Simulation summary

[PBEsol+U] EuTiO3 (I4/mcm): largest atomic spin magnetic moment = 6.655 Bohr magnetons
[DFT (r2SCAN)] CrF3 (R-3c), (10-10) surface, 7.1 Å film: largest atomic spin magnetic moment = 2.398 Bohr magnetons
[DFT (PBEsol)] MnSe (R-3m), tellurium-on-selenium substitution (TeSe), 1 of 14 replaced: largest atomic spin magnetic moment = 4.082 Bohr magnetons
[DFT (PBEsol)] ordered Ta0.5Nb0.5Co2 (F-43m) (remark: doubtful): largest atomic spin magnetic moment = 0.191 Bohr magnetons
[DFT (PBEsol)] WRe2S6, isolated sheet (remark: doubtful: the smearing may have much effect on the result): largest atomic spin magnetic moment = 0.000 Bohr magnetons
[vdW-DF-cx] MnBi2Te4 (R-3m), isolated sheet, 1 ML: largest atomic spin magnetic moment = 4.327 Bohr magnetons
[DFT (r2SCAN)] matlockite-type SmOCl: largest atomic spin magnetic moment = 4.913 Bohr magnetons
[HSE03] ilmenite NiTiO3 (R-3), (0001) surface, 18.1 Å film (remark: not the ground state): largest atomic spin magnetic moment = 1.689 Bohr magnetons
[DFT (PBEsol)] SnSeO4 (Pnma), indium-on-tin substitution (InSn), 1 of 4 replaced (remark: doubtful): largest atomic spin magnetic moment = 0.161 Bohr magnetons
[DFT-LDA] CrAlO2Cl2 (Pmm2): largest atomic spin magnetic moment = 3.033 Bohr magnetons
[DFT (PBE)] MgCr2O4 (Fd-3m) (remark: not the ground state): largest atomic spin magnetic moment = 3.088 Bohr magnetons; vs experiment: ordered moment 2.63 μB (for Cr, 4.2 K)
[DFT (PBEsol)] InAlO3 (R32), molybdenum-on-indium substitution (MoIn), 1 of 8 replaced (remark: doubtful): largest atomic spin magnetic moment = 2.360 Bohr magnetons
[DFT (PBE)] MnCoF4 (Cmm2): largest atomic spin magnetic moment = 4.544 Bohr magnetons
[DFT (r2SCAN)] trirutile CoTa2O6: largest atomic spin magnetic moment = 2.688 Bohr magnetons
[mBJ] InGa5PAs5 (Cm), neutral phosphorus-on-gallium antisite defect (PGa) (site 2 of 5), 36 atoms per supercell: largest atomic spin magnetic moment = 0.000 Bohr magnetons
[DFT (PBE)] WSiO4 (I-4m2), Sb substituting for W, 1 in 4 (remark: doubtful): largest atomic spin magnetic moment = 0.287 Bohr magnetons
[AM05] NiO (R-3m): largest atomic spin magnetic moment = 1.196 Bohr magnetons; vs experiment: ordered moment 2 μB (rhombohedral, for Ni, neutron diffraction)
[hybrid DFT (HSE06)] MnP, (100)-oriented film, thickness: approx. 8 Å: largest atomic spin magnetic moment = 3.587 Bohr magnetons
[RPBE] NaCl-type CeTe, (001) slab, 6.2 Å thick: largest atomic spin magnetic moment = 0.938 Bohr magnetons
[DFT (PBE)] LiCuBr2 (Pmn21), Cd substituting for Cu, 12.5% Cd: largest atomic spin magnetic moment = 0.192 Bohr magnetons
[HSEsol] GeCr2SiTe6 (R3): largest atomic spin magnetic moment = 3.320 Bohr magnetons
[DFT (PBE)] SrPb2Ti3O9 (P4mm), vanadium-on-titanium substitution (site 1 of 3), V doping level: 8.33% (remark: doubtful): largest atomic spin magnetic moment = 0.731 Bohr magnetons
[HSEsol] TiNbO4 (I-4m2), (100) surface, 5.9 Å film: largest atomic spin magnetic moment = 0.216 Bohr magnetons
[DFT (PBEsol)] Li2MnF6 (P42/mnm): largest atomic spin magnetic moment = 2.700 Bohr magnetons
[DFT (PBE)] ZrCoBi (F-43m), neutral zirconium-on-cobalt antisite defect (ZrCo), 24 atoms per supercell: largest atomic spin magnetic moment = 0.740 Bohr magnetons
[HSEsol] CoCl2 (P-3m1), isolated sheet, 1 ML: largest atomic spin magnetic moment = 2.656 Bohr magnetons
[DFT (PBE)] Li6MnCl8 (Fm-3m): largest atomic spin magnetic moment = 4.346 Bohr magnetons, ν (Hill average) = 0.253, longitudinal wave speed cL in a polycrystal = 4.650 km/s, S-wave velocity of the polycrystalline material = 2.675 km/s, Debye temperature ΘD from the average sound velocity = 333.8 K
[DFT (PBE)] Ge8CoSi23 (I-42m) (remark: doubtful): largest atomic spin magnetic moment = 0.657 Bohr magnetons
[DFT (PBEsol)] calcite-type FeCO3: largest atomic spin magnetic moment = 3.374 Bohr magnetons; vs experiment: ordered moment 5 μB (calcite type, for Fe, neutron diffraction)
[DFT (r2SCAN)] MgCuO3 (R-3), (0001) slab, 13.7 Å thick: largest atomic spin magnetic moment = 0.831 Bohr magnetons
[optB88-vdW] Fe2P (P-62m): largest atomic spin magnetic moment = 2.054 Bohr magnetons; vs experiment: ordered moment 0.92 μB (single crystal, for Fe, 77 K, polarized neutron diffraction at liquid-nitrogen temperature)
[DFT (PBEsol)] TiBiFe2O6 (R3) (remark: not the ground state): largest atomic spin magnetic moment = 3.498 Bohr magnetons